DFT results

compound, space group, case, theory, remark, calculated energy gap [eV], experimental value
ZrRuGa, "P6̄2m, no. 189", -, r²SCAN, -, 0.00, -
RbLiSnCl₆, "P312, no. 149", under 4 GPa pressure, mTASK, -, 4.58, -
CsHf₂N₃, "P3̄m1, no. 164", -, PBEsol, doubtful: two programs disagree under PBEsol, 1.12, -
ordered RhCd₀.₅Hg₁.₅, "Cmmm, no. 65", -1.5% axial strain in the [010] direction, PBEsol, -, 0.00, -
MgInAlSe₄, "I4̄, no. 82", +1% (110) biaxial strain, DD-RSH-CAM, -, 3.30, -
AgBiOSe, P4/nmm, -, MN12-SX, -, 1.18, "band gap = 0.95 eV (powder, diffuse reflectance)"
Cs2RbGaF6, Fm-3m, -, vdW-DF-cx, -, 6.26, -
AgMg₂Ga, "R3m, no. 160", -, r²SCAN, -, 0.00, -
Rb₂InBiBr₆, "R3, no. 146", -, HSE06, -, 2.27, -
KMgZnBO₃Cl₂, "R3, no. 146", -, DD-RSH-CAM, -, 8.91, -
Ca₂RhAgGa, "Imm2, no. 44", -, AM05, -, 0.00, -
SnGeSi4, P3m1, +0.8% uniaxial strain along [0001], HSE06, doubtful, 0.24, -
MgPtPd₂, "P4/mmm, no. 123", +1% (001) biaxial strain, HSE06, -, 0.00, -
Sb₂Te₅, "Fdd2, no. 43", -, evGW0@r2SCAN, -, 0.88, -
Zn₂CdSe₃, "Cmc2₁, no. 36", -, WC, -, 1.09, -
K₂RbYI₆, "R3, no. 146", -, HSE06, -, 4.73, -
gamma-InSe, R3m, +1.12% shear strain between [1-100] and [11-20], r2SCAN+rVV10, -, 0.80, "unstrained InSe (γ, R3m): band gap = 1.29 eV"
CuGePS, "R3m, no. 160", under +1.12% shear between [11̄00] and [112̄0], HSE06, doubtful, 0.61, -
Mo2CuAl5, P4/mmm, -, PBEsol, -, 0.00, -
ordered BeSn₀.₅Ge₀.₅PAs, "C2, no. 5", -, HSE06, -, 1.33, -
BaPtZnIn, "Cm, no. 8", -, HSE06, -, 0.00, -
ordered YTlS₀.₅Se₁.₅, "P3m1, no. 156", -, PBEsol, -, 1.12, -
Rh2ZnIn, P4/mmm, -, r²SCAN, -, 0.00, -
MnNi₇, "Fm3̄m, no. 225", -1.5% (001) biaxial strain, HSE06, -, 0.00, -
NbNi₂Al, "P6₃/mmc, no. 194", -, HSE06, -, 0.00, "NbNi2Al (Heusler, Fm-3m): band gap = 0 eV (a metal, no gap)"
zinc-blende Si₀.₅Ge₀.₅, "F4̄3m, no. 216", under 6 GPa pressure, WC, -, 0.47, "Si0.5Ge0.5 (alloy, amorphous): optical gap = 1.43 eV (film, hydrogenated a-Si,Ge:H, about 50 at.% Ge, magnetron sputtered, Tauc plot)"
NbHfCN, "R3m, no. 160", -, TM, -, 0.00, -
NaCl-type GaTe, -, -1% axial strain in the [111] direction, HSE06, -, 0.00, "unstrained GaTe (monoclinic layered, C2/m): band gap = 1.66 eV (photoluminescence)"
Fe₂AlSi, "P4/mmm, no. 123", -1.2% (100) biaxial strain, HSE06, -, 0.00, -
Nb₄Ru, "R3̄m, no. 166", -, r²SCAN, -, 0.00, -
rock-salt PbSe, "Fm3̄m, no. 225", under +4.5% shear between [110] and [001], GW (G0W0 from HSE06), -, 0.61, "unstrained PbSe (Fm-3m): band gap = 0.26 eV (295 K, optical absorption edge)"
ordered GaP₀.₂₅As₀.₂₅Sb₀.₅, "P4̄m2, no. 115", -, HSE06, -, 0.73, -